{"formula": "barium calcium tin oxide (BaCaSn₂O₆)", "sg": "Fm3̄m, no. 225", "xc": "PBEsol", "shear modulus (Hill average) [GPa]": 94.18, "Young's modulus (Hill average) [GPa]": 235.1, "elastic constant C11 [GPa]": 298.4, "elastic constant C12 [GPa]": 84.06, "elastic constant C44 [GPa]": 86.39}
{"formula": "ordered Ge₀.₅₆₂₅Si₀.₄₃₇₅", "sg": "Pm, no. 6", "xc": "HSE06", "calculated smallest direct gap [eV]": 0.929}
{"formula": "Fe2CoNi", "sg": "P4/mmm", "xc": "LDA", "volume [Å³/atom]": 10.1}
{"formula": "cubic lanthanum cobaltite", "sg": "Pm3̄m, no. 221", "case": "at 7.5 GPa", "xc": "MACE-MPA-0 (machine-learned potential)", "volume [Å³/atom]": 11.2, "measured": "LaCoO3 (Pm-3m) at ambient pressure: volume = 11.15 Å³/atom (diffraction)"}
{"formula": "In3AlSb3As", "sg": "Pmmm", "case": "-0.8% uniaxial strain along [100]", "xc": "PBE", "longest distance from Al to its first shell of neighbours [Å]": 2.939, "mean transverse strain [%]": 0.233}
{"formula": "ordered Ge₁.₅Si₁.₅N₄", "sg": "P6̄, no. 174", "case": "+1.5% uniaxial strain along [1-100]", "xc": "PBEsol", "calculated smallest direct gap [eV]": 2.986}
{"formula": "GaB₂N₂P", "sg": "Cm, no. 8", "case": "at 15 GPa", "xc": "rev-vdW-DF2", "remark": "doubtful", "hole mass (harmonic mean over directions) [m_e]": 0.488}
{"formula": "FeCoPtNi", "sg": "Pmmm", "case": "-1% biaxial strain in the (001) plane", "xc": "PBEsol", "net magnetic moment [μB/atom]": 1.40, "measured": "unstrained Fe0.25Co0.25Ni0.25Pt0.25 (alloy, Fm-3m): saturation moment per atom = 1.464 μB (magnetization isotherm at 50 K)"}
{"formula": "alpha-CsSnI3", "sg": "Pm-3m", "case": "-0.8% uniaxial strain along [001]", "xc": "PET-OMAD-S (machine-learned potential)", "energy relative to the unstrained cell [meV/atom]": 0.373, "uniaxial stress, positive in tension [GPa]": -0.341}
{"formula": "vanadium iron boride (VFeB)", "sg": "P6̄2m, no. 189", "xc": "MACE-MPA-0 (machine-learned potential)", "bulk modulus [GPa]": 218}
{"formula": "NbZrS2Te2", "case": "sheet, -2.4% biaxial strain in its plane", "xc": "r2SCAN", "mean distance to the nearest neighbour [Å]": 2.603, "height between the outermost atoms [Å]": 3.898, "shortest distance from Zr to its first shell of neighbours [Å]": 2.536, "longest distance from Zr to its first shell of neighbours [Å]": 2.536}
{"formula": "GeSiO4", "sg": "C2221", "case": "+3% biaxial strain in the (001) plane", "xc": "PBEsol+D3(BJ)", "energy relative to the unstrained cell [meV/atom]": 2.773, "mean in-plane stress, positive in tension [GPa]": 1.506}
{"formula": "barium calcium zirconium oxide (BaCaZr₂O₆)", "sg": "Imm2, no. 44", "xc": "r²SCAN+D3(BJ)", "volume [Å³/atom]": 13.9}
{"formula": "barium lead tin oxide (BaPbSn₂O₆)", "sg": "P4/mmm, no. 123", "xc": "PBEsol", "elastic constant C33 [GPa]": 290.1, "elastic constant C44 [GPa]": 85.04, "Poisson's ratio (Hill average)": 0.259, "longitudinal speed of sound in a polycrystal [km/s]": 5.825, "transverse speed of sound in a polycrystal [km/s]": 3.323, "elastic Debye temperature [K]": 458.8}
{"formula": "Mg2SiO4", "sg": "P-3m1", "case": "-1.5% biaxial strain in the (10-10) plane", "xc": "PBE", "calculated smallest direct gap [eV]": 4.942, "measured": "unstrained Mg2SiO4 (forsterite, Pnma): band gap = 8.8 eV (298 K, approximate value)"}
{"formula": "Ga2Al3As5", "sg": "I-4m2", "case": "-0.8% biaxial strain in the (001) plane", "xc": "CHGNet 0.3.0 (machine-learned potential)", "volume [Å³/atom]": 23.6}